DFT results

TaZr4W5 (space group P4/mmm) by HSE06 → V/N 18 Å³/atom
HgWO4 (space group C2/c) by HSE06 → V/N 15 Å³/atom; vs experimental value: volume = 13.47 Å³/atom (295 K, diffraction)
Pb2HgTe2Cl2 (space group C2/m, No. 12) by PBEsol → V/N 30 Å³/atom
CoAg (space group R-3m, No. 166) by optB86b-vdW+SOC → net spin moment 0.8 μB per atom
TaMoCo5Ni (space group P4/mmm) by r2SCAN-L → density of states N(E) averaged over approximately E_F ± 0.2 eV 0.457 states/eV per atom, spin polarization near E_F -44.34 %, highest spin moment of any atom 0.442 μ_B
PdS (space group P63/mmc), +2% biaxial strain in the (0001) plane, other dimensions held by LDA → softest optical mode frequency at q = 0 (negative if unstable) 79.56 cm-1
Ba3GeO5 (space group P-43m, No. 215) by rigid-ion Morse (force field) → shear modulus (VRH average) 25.37 GPa, E_VRH 66.29 GPa, elastic stiffness c11 78.57 GPa, elastic stiffness c12 46.27 GPa, elastic stiffness c44 34.34 GPa, Poisson's ratio (Hill) 0.306
TlHCl2 (space group P2_1/m, No. 11) by vdW-DF-cx (remark: doubtful: it relaxed to a cell whose proportions differ from the given one's by over 8%) → directionally averaged hole effective mass (harmonic mean) 1.035 m_0, shear modulus (VRH average) 3.11 GPa, E_VRH 8.14 GPa, Poisson's ratio (Hill) 0.308
C5H7N11O6 (space group P-1, No. 2) by r2SCAN+D3(BJ) (remark: doubtful) → directionally averaged hole effective mass (harmonic mean) 4.967 m_0
Cd2GeSe4 (space group I-4, No. 82) by MACE-MPA-0 (machine-learned potential) → compression modulus 29 GPa
HfTi2PdNi3P4 (space group Pm, No. 6), +2% biaxial strain in the (001) plane by PBEsol → density of states N(E) averaged over approximately E_F ± 0.4 eV 0.398 states/eV per atom, ΔE vs. the undeformed cell 10.06 meV atom⁻¹, average in-plane stress (tensile positive) 5.574 GPa
PbHfO3 (space group R3c) by HSE06 → lowest photon energy hν with α ≥ 10 μm⁻¹ 4.447 eV, reflectance R at λ = 589 nm 16.70 %, n(589 nm) 2.382, optical extinction coefficient at a wavelength of 589 nm 0.000, n(193 nm) 3.127, optical extinction coefficient at a wavelength of 193 nm 1.752
Fe6AlGaSi4 (space group P6/mmm) by r2SCAN+rVV10 → heat of formation -0.2 eV atom⁻¹
WCoNi2 (space group I4/mmm, No. 139) by LDA (remark: doubtful: it includes the strain energy of another functional's geometry) → heat of formation -0.1 eV atom⁻¹
Sn2Ge2SeTe3 (space group Pm) by r2SCAN0 → calculated minimum vertical band gap 1.656 eV
Cu2In3Bi2 (space group C2/m, No. 12) by optB88-vdW (remark: doubtful: it includes the strain energy of another functional's geometry) → heat of formation 0.1 eV atom⁻¹
CdGa2PbAs4 (space group I-42m, No. 121) by r2SCAN-L → heat of formation -0.2 eV atom⁻¹
Sc5Ru4In (space group P4/mmm, No. 123) by PET-OMat-S (machine-learned potential) → V/N 18 Å³/atom
Ti5CoZn4 (space group P4/mmm, No. 123) by PET-OMat-S (machine-learned potential) → shear modulus (VRH average) 34.51 GPa, E_VRH 94.34 GPa, elastic stiffness c11 143.3 GPa, elastic stiffness c12 101.5 GPa, elastic stiffness c13 110.2 GPa, elastic stiffness c33 132.2 GPa
MgTi2O4 (space group Cmcm) by GFN1-xTB (tight binding) → V/N 9 Å³/atom
NbMo6 (space group R-3m, No. 166), +2.4% biaxial strain in the (0001) plane, other dimensions held by PBEsol → density of states N(E) averaged over approximately E_F ± 0.2 eV 0.547 states/eV per atom, ΔE vs. the undeformed cell 30.37 meV atom⁻¹, average in-plane stress (tensile positive) 12.79 GPa
Rb2UF6 (space group P-62m, No. 189) by PBEsol (remark: without LO-TO splitting) → highest Γ-point phonon frequency 446 cm-1
TaWSi3C5 (space group P3m1, No. 156) by HSE06 → calculated VBM–CBM gap 0.0 eV
Li2PbCrO4 (space group I-42m, No. 121) by AM05+U → net spin moment 0.2 μB per atom
Au2CdSiS4 (space group Pmn2_1, No. 31) by PET-OMat-S (machine-learned potential) → V/N 24 Å³/atom
Ta2Zn (space group Fmmm, No. 69), -1% uniaxial strain along [010] by WC → density of states N(E) averaged over approximately E_F ± 0.2 eV 0.811 states/eV per atom, mean carrier speed at the Fermi energy 4.416 10⁵ m/s
Cu4CdHgCl8 (space group Amm2, No. 38) by HSE06 → V/N 25 Å³/atom
YGe2 (space group P6/mmm, No. 191), on the lattice of YSi2 by HSE06 → density of states N(E) averaged over approximately E_F ± 0.2 eV 0.462 states/eV per atom, mean carrier speed at the Fermi energy 8.602 10⁵ m/s
SrPbO2 (space group P-3m1), on the lattice of BaSrO2 by LDA → calculated VBM–CBM gap 1.1 eV
Nb2RuCo3 (space group R-3m, No. 166), +3% biaxial strain in the (0001) plane by SCAN → density of states N(E) averaged over approximately E_F ± 0.2 eV 1.486 states/eV per atom
FeAg2Al3Ga3 (space group P-62m) by r2SCAN → V/N 16 Å³/atom
Co3PdPt2 (space group Amm2, No. 38), spins ferromagnetic by PBEsol → lattice constant a 4.242 angstrom, lattice constant b 2.667 angstrom, c-axis lattice parameter 13.65 angstrom, ρ 14.48 g cm⁻³, mean nearest-neighbour distance 2.568 angstrom